orthorhombic Dy<sub>4</sub>GaSbS<sub>9</sub> in Aea2, orthorhombic by B3LYP → V/N 23 Å³/atom; vs experiment: volume 21.73 Å³/atom (293 K, diffraction)
tetragonal Gd<sub>2</sub>CuO<sub>4</sub> in I4/mmm, tetragonal by HSE06 → computed minimum direct band gap 3.06 eV
cubic CePt<sub>2</sub> in Fd-3m, cubic by r²SCAN+rVV10 → cell parameter a 7.723 Å; vs experiment: a = 7.73 Å (polycrystal, X-ray diffraction)
rock-salt MgS in Fm-3m, cubic by PET-OMATPES (a learned potential that was trained on r²SCAN), at its own relaxed structure and not DFT's → E<sub>form</sub> -1.7 eV atom⁻¹; vs experiment: formation enthalpy -79.4 kcal/mol (298 K)
hexagonal close-packed Re by r²SCAN+rVV10 → longitudinal velocity of sound 5.53 km/s, transverse speed of sound 2.95 km/s, Debye temperature θ<sub>D</sub> 401 K; vs experiment: longitudinal speed of sound 5.3 km/s, transverse speed of sound 2930 m/s, or 2.93 km/s (hcp), Debye temperature 430 K (low-temperature value)
cubic NdB<sub>6</sub> in Pm-3m, cubic by PBE → orientation-averaged shear modulus G 109 GPa, Young's modulus of a randomly oriented polycrystal 271 GPa, aggregate Poisson's ratio 0.242, second-order elastic constant C<sub>11</sub> 462 GPa, second-order elastic constant C<sub>12</sub> 31.7 GPa, second-order elastic constant C<sub>13</sub> 31.7 GPa; vs experiment: C11 469 GPa (single crystal, 200 K, ultrasonic), C12 73 GPa (single crystal, 200 K, ultrasonic)
Ba2CuTeO6 in C2/m by BLYP (remark: it relaxed far from the starting structure; the highest polar mode's) → transverse optical phonon frequency at the Γ point 599 cm^-1
orthorhombic BiSeI in Pnma, orthorhombic by r2SCAN → cell parameter a 8.956 Å, cell length c 11.050 Å; vs experiment: a = 8.707, b = 4.22, c = 10.584 Å (on the paper's own axes)